Th3AsN3 (space group R3m); r²SCAN; shear modulus G: 56 GPa; Young's modulus of elasticity: 148 GPa
Nb14S5(201) slab (space group Pnma); r²SCAN; surface energy σ: 1.76 J/m²
Ni6InSi(112) slab (space group P4/mmm); r²SCAN; surface energy σ: 1.75 J/m²
Pt3Si (space group C2/m), interstitial Li; r²SCAN; voltage for inserting one lithium atom: -0.92 V; volume change on inserting one Li atom: 16.2 Å3; change in total magnetic moment of the cell on adding one Li atom: 0.00 μB
KGe3As3 (space group Pnma); DD-r²SCANH with spin-orbit coupling; computed bandgap: 1.68 eV
Sc2TaCo5B2 (space group P4/mbm), (201) surface; the study of a molecule's splitting in DFT (r²SCAN, on a path from the gas that only a learned potential relaxed) (remark: on the TaCo2 side of (201)); H2 dissociation barrier starting from the gas-phase molecule at the r2SCAN level: 0 eV
CdAlSbS (space group R3m); HSE06; computed E_g^dir: 1.02 eV; computed E_g (with SOC): 0.81 eV; theoretical density: 4.45 g/cm^3; signed distance to the hull of all other phases (positive above): 14 meV per atom
MgNb2O6 (space group P42/mnm); HSE06; computed bandgap: 3.58 eV; vs measured: MgNb2O6 (Pbcn): optical gap 4.2 eV (single crystal, 15 K, optical absorption edge)
WOs3 (space group P63/mmc), (10-10) surface; r²SCAN+rVV10; surface energy σ: 3.61 J/m²
Ti3B2(111) slab (space group P4/mbm); PBEsol; surface energy σ: 2.86 J/m²
LiCuSnO4 (space group C2/m); harmonic phonons (r²SCAN, with PBEsol+U's Born charges); lowest zone-center optical phonon frequency from r2SCAN (imaginary modes shown as negative): 108 cm⁻¹; r2SCAN frequency of the highest-lying Γ phonon before the LO-TO correction: 653 cm⁻¹; DFT (r2SCAN) frequency of the lowest-lying period-doubling lattice mode (imaginary taken as negative): 68 cm⁻¹; r2SCAN imaginary soft-mode frequency (most negative value, 0 if none): 0 cm⁻¹; ω_max (r2SCAN): 666 cm⁻¹; phonon DOS centroid (r2SCAN): 374 cm⁻¹
Hf5ZrN4 (space group C2/m); r²SCAN; ΔE_f: -1.53 eV/atom